Hf1 S8 Sn2 Zr1 (No. 21); DFT-PBE (remark: doubtful: the cell and its end members may not have kept one structure); mixing enthalpy with respect to I-4m2 ZrSnS4 and I-4m2 HfSnS4 0.088 meV per atom
Hf1 Pd1 Pt1 Si2 Zr1 (No. 26), (010) surface plane, 22.6 Å thick; MACE-MPA-0 (machine-learned potential); surface formation energy 1.96 J m-2
As2 Ca1 Zn2 (No. 164), (10-11) surface plane, 12.9 Å thick; revPBE (remark: doubtful: it includes the strain energy of another functional's geometry); surface formation energy 0.61 J m-2
S3 Se3 Sn2 Ti1 (No. 156), bismuth substitutional on tin (Bi_Sn) (next to 3 S and 3 Se), 25% Bi-doped; DFT-r2SCAN; N(E) within ~0.4 eV of EF 0.182 states/eV per atom
Ta2ZrN3 (P-62m), (10-10) surface, 4.6 Å film; optB88-vdW; calculated bandgap 0.00 eV
Al3InP2Sb2 (Cm), (010) surface, 10.6 Å film; DFT-PBE; conduction band minimum below the vacuum level 4.28 eV
SrCaSTe (R3m), (11-20) surface, 11.0 Å film; DFT-PBEsol; calculated bandgap 1.59 eV
MgCdZn2O4 (Pm); PBE+D3(BJ); formation energy per atom -1.68 eV/atom
C15 HfW2 (Fd-3m), Na substituting for Hf, 1 in 8; DFT-PBEsol; N(E) within ~0.4 eV of EF 0.616 states/eV per atom
orthorhombic OsB2 (No. 59), (100) surface plane, 7.2 Å thick; DFT-PBEsol; surface formation energy 2.89 J m-2
Ga4 S1 Se1 Te2 (No. 156), antimony substitutional on sulfur (Sb_S), 1/4 substitution; DFT-PBEsol (remark: doubtful); total spin magnetic moment of the cell 0.000 μ_B; maximum site-projected spin moment 0.000 μ_B
C1 N1 Ti1 Zr1 (No. 160); DFT-PBEsol; N(E) within ~0.4 eV of EF 0.292 states/eV per atom
Bi3SbTe6 (Cm), sheet, 1 layer; PBEsol+D3(BJ); conduction band minimum below the vacuum level 4.14 eV
As2 Ga1 In1 (No. 5), (100) surface plane, 21.1 Å thick; DFT-PBE; average nearest-neighbor distance 2.537 angstrom; slab thickness between the outermost nuclei 19.70 angstrom; separation of the closest pair of atoms 2.468 angstrom
Co4 Hf5 Ni1 (No. 123), scandium substitutional on hafnium (Sc_Hf) (site 3 of 3), 10% Sc-doped; DFT (LDA) (remark: doubtful); total spin magnetic moment of the cell 0.000 μ_B; maximum site-projected spin moment 0.000 μ_B
C15 HfV2 (Fd-3m), W substituting for V, 1 in 16; MACE-MPA-0 (machine-learned potential); substitution energy -0.41 eV
Se4 Sn1 Ti1 (No. 10), nanosheet, 2-layer-thick film; DFT (LDA); N(E) within ~0.2 eV of EF 0.235 states/eV per atom
ZnGa2O4 spinel; WC; calculated maximum gap around the Fermi energy 2.262 eV; calculated gap between the highest occupied and lowest unoccupied levels 2.262 eV
C14 Laves phase TiFe2 (P63/mmc), (10-10) surface, 11.9 Å film; DFT (LDA); average nearest-neighbor distance 2.379 angstrom; slab thickness between the outermost nuclei 10.63 angstrom; separation of the closest pair of atoms 2.189 angstrom
Te4 Ti1 Zr1, niobium substitutional on zirconium (Nb_Zr) in a sheet, 16.7% Nb-doped; DFT-PBE; WF 4.68 eV
tetragonal BaSnF4, nanosheet, 2-layer-thick film; PBEsol+D3; cleaving energy 0.39 J m-2
Ge3 Na1 P3 (No. 26), sulfur substitutional on phosphorus (S_P) (site 1 of 3), 1/12 substitution; DFT-PBE; calculated maximum gap around the Fermi energy 1.011 eV; calculated gap between the highest occupied and lowest unoccupied levels 0.000 eV [experiment: undoped Ge3 Na1 P3 (Pmc21): optical gap = 2.06 eV (at an unstated temperature, by diffuse reflectance)]
As2 Se3, iodine substitutional on selenium (I_Se) (site 1 of 3) in a sheet, 16.7% I-doped; DFT (LDA) (remark: doubtful); WF 4.65 eV
Hf2 S5 Se3 Zr2, nanosheet; TPSS; ionization energy 6.08 eV